* Y₄FeNi₃ (I4/mmm): DFT-PBEsol ΔEf -0.21 eV atom⁻¹
* Ti6Ge2Si (P-62m): DFT-HSE06 K0 149 GPa
* TiSe₂ (P6₃mc): r²SCAN+rVV10 V/N 22.5 Å3/atom; vs measured: TiSe2 (P-3m1): volume 21.60 Å³/atom (diffraction)
* CuNi₄In (P6̄m2): DFT-PBEsol electronic density of states near the Fermi level (within about 0.2 eV) 0.825 states/eV per atom
* HfZr2Se6 (P-3m1): DFT-r2SCAN crystallographic density Dx 6.543 g/cm3, average nearest-neighbor distance ⟨dNN⟩ 2.812 Å, lattice constant a 4.502 Å, c-axis length 12.07 Å, avg. NN distance at the Se site (4 neighbors) 2.847 Å
* Fe₂Ru₉Pd (P4/mmm): DFT-PBEsol V/N 13.0 Å3/atom
* L10 CoPt (P4/mmm): optB88-vdW calculated Eg 0.00 eV; vs measured: CoPt (phase not stated): band gap 0 eV (metallic, no gap)
* MgHgS₂ (P3m1): rSCAN hole conductivity effective mass (directional harmonic mean) 0.407 m0
* SnIBr2 (C2/m): r²SCAN+D3(BJ) calculated minimum direct band gap 2.389 eV
* PtMn (P4/mmm), +1.5% uniaxial strain along [100]: HISS V/N 15.5 Å3/atom; vs measured: unstrained PtMn (P4/mmm): volume 14.66 Å³/atom (diffraction)
* Sc₂NaInSe₄ (P2/m): DFT-r2SCAN avg. NN distance at the Na site (6 neighbors) 3.105 Å
* Y₄PSe₂S (P2/m): TPSS ΔEf -1.99 eV atom⁻¹
* PtZn (Pmmn): DFT-PBEsol electronic density of states near the Fermi level (within about 0.2 eV) 0.323 states/eV per atom, avg. Fermi velocity vF 7.976 10⁵ m/s, shear modulus (VRH average) 50.63 GPa, polycrystalline Young's modulus (Hill) 139.2 GPa, VRH Poisson's ratio 0.375, polycrystalline longitudinal sound velocity 4.090 km/s
* CoPt₂PdGe₄ (Pm): r²SCAN-L electronic density of states near the Fermi level (within about 0.2 eV) 0.326 states/eV per atom
* Dy₃V₁₃C₂ (P6/mmm): DFT-PBE ΔEf 0.07 eV atom⁻¹
* SnGeSi4C4 (Cm), -3.6% biaxial strain in the (010) plane: DFT-PBEsol electronic density of states near the Fermi level (within about 0.2 eV) 0.068 states/eV per atom, elastic strain energy 42.42 meV per atom, mean in-plane normal stress in the tension-positive convention -14.48 GPa
* V₂Pd₃Au₃ (Fmmm): DFT-PBEsol net magnetic moment μ 0.65 μB per atom
* PbMg₅S₄Se₂ (P3m1): BEEF-vdW calculated minimum direct band gap 1.769 eV
* PtPdCuGa (P4mm): PET-OMAD-S (machine-learned potential) K0 174 GPa
* Pb₃Mg₂Se₅ (R3̄m), ε_biax = -1% in the (112̄0) plane: mBEEF calculated Eg 0.66 eV
* Sc6HfGeN (F-43m): DFT-PBEsol crystallographic density Dx 5.081 g/cm3, average nearest-neighbor distance ⟨dNN⟩ 2.381 Å, lattice constant a 8.876 Å, avg. NN distance at the Hf site (12 neighbors) 3.139 Å
* Hf4Te3Se5 (Pm): DFT-r2SCAN calculated Eg 0.38 eV
* ZrTiIr₆ (Fm3̄m), uniaxial strain ∥ [001]: +1.6%: DFT-PBEsol electronic density of states near the Fermi level (within about 0.2 eV) 0.721 states/eV per atom, elastic strain energy 3.173 meV per atom, σ (uniaxial, tension positive) 4.559 GPa
* BaPtGe (P213): TPSS electronic density of states near the Fermi level (within about 0.4 eV) 0.295 states/eV per atom